Calculated properties

## Zr5Ru [C2/m], (100) surface, 20.5 Å film
r²SCAN results
average nearest-neighbor distance ⟨dNN⟩: 2.846 Å
slab thickness d between the centres of the outermost atoms: 18.71 Å
shortest nearest-neighbor distance: 2.694 Å

## TaNbC2 [R3m, #160]
BLYP results
density of electronic states g(E) within roughly 0.4 eV on either side of the Fermi level: 0.355 states/eV per atom

## CuBS2 [I-42d, #122], Pb_Cu, 10% Pb-doped
DD-r2SCANH results
calculated largest energy gap near the Fermi level: 1.852 eV
calculated gap between the highest occupied and lowest unoccupied levels: 0.000 eV
experimental value: undoped CuBS2 (I-42d): band gap 3.61 eV (powder, UV-Vis diffuse reflectance)

## TlCO2H, (001) surface slab, thickness t ≈ 9 Å
HSE06 results
IP: 6.97 eV

## CsRbTlSb (010) surface [Imm2, #44], slab thickness = 6.2 Å
TM results
CBM depth below vacuum: 1.18 eV

## SrNiSi2, (11-20) surface slab, ~10 Å thick, indexed on the ordered crystal's axes, outermost Ni replaced by Pd
PBEsol results
remark: doubtful
density of electronic states g(E) within roughly 0.2 eV on either side of the Fermi level: 0.402 states/eV per atom

## TaNbMo2As8 [Pm, #6]
HSE06 results
volume: 17.2 Å^3/atom

## Y2AgSe (110) surface [Cmcm, #63], slab thickness = 3.9 Å
HSEsol results
density of electronic states g(E) within roughly 0.2 eV on either side of the Fermi level: 0.939 states/eV per atom

## Ca4Mg6ZnIn3 [P1]
PET-MAD-S 1.6 (machine-learned potential) results
arithmetic mean of the Voigt and Reuss shear moduli: 19.90 GPa
isotropic Young's modulus in the Voigt–Reuss–Hill (VRH) scheme: 50.08 GPa
highest Γ-point phonon frequency of the simulation cell: 266.1 cm-1
mixing energy relative to Ca2Mg3Zn2 and Ca2Mg3In2 in the C2/m structure: 5.082 meV/atom
Poisson's ratio νH in the Hill approximation: 0.259
polycrystalline longitudinal elastic wave velocity vl: 4.361 km/s

## Tl2Cu2ZrS4 [C2/m, #12]
PBEsol results
remark: without LO-TO splitting
ω_max(Γ): 320 cm-1

## LaRh2Zn5 [Immm, #71]
HSE06 results
density of electronic states g(E) within roughly 0.4 eV on either side of the Fermi level: 0.375 states/eV per atom

## ZrIrP [P31m], Ru substituting for Ir, 1 in 9
r²SCAN results
density of electronic states g(E) within roughly 0.4 eV on either side of the Fermi level: 0.488 states/eV per atom

## HfZr5In6 (001) surface [Immm, #71], slab thickness = 6.6 Å
HSE06 results
remark: doubtful: it includes the strain energy of another functional's geometry
surface energy σ: 1.41 J m-2

## MgHgI2, (11-20) surface slab, ≈8-Å-thick layer, indices in the ordered crystal's lattice basis
HISS results
IP: 5.34 eV

## Li2O [P42/mnm], (101) surface, 12.4 Å film
LDA results
IP: 4.29 eV

## CaMgY2 [P4/mmm, #123]
HSE06 results
density of electronic states g(E) within roughly 0.2 eV on either side of the Fermi level: 0.674 states/eV per atom
mean Fermi speed: 2.394 10⁵ m/s

## La3CoGa3Sn2 (10-10) surface [P-62m, #189], slab thickness = 6.4 Å
PBEsol+DMFT results
maximum dynamically screened moment of a d shell in the paramagnetic state: 0.143 Bohr magnetons
max. instantaneous d moment: 1.432 Bohr magnetons
quasiparticle mass enhancement: 1.052

## Co2Sn3 [P63/mmc, #194]
PBEsol results
lowest Γ-point phonon frequency excluding acoustic modes (imaginary reported as negative): 75.00 cm-1

## strontium trisulfide (100) surface [P-421m, #113], slab thickness = 13.3 Å
HSE06 results
surface energy σ: 0.35 J m-2

## InGaAlP3 [P21, #4], V_P[0] (next to 1 Al, 2 Ga and 1 In), 24 atoms per supercell
r²SCAN results
mean outward relaxation of the nearest neighbours around the defect: -0.089 Å
maximum host-atom displacement: 0.669 Å

## ZrCoSi (100) surface [P4/nmm, #129], slab thickness = 9.3 Å
PBEsol results
density of electronic states g(E) within roughly 0.2 eV on either side of the Fermi level: 0.707 states/eV per atom

## Pd25Ge9 [P-3, #147]
PET-OMat-S (machine-learned potential) results
E_f: -0.46 eV/atom

## Ba2Mg4Sn3Bi [P-4m2], neutral Bi-on-Ba antisite, 30-atom cell
r²SCAN results
remark: doubtful
density of electronic states g(E) within roughly 0.4 eV on either side of the Fermi level: 0.237 states/eV per atom

## TiMo2 (110) surface [I4/mmm, #139], slab thickness = 4.4 Å
LDA results
calculated E_gap: 0.00 eV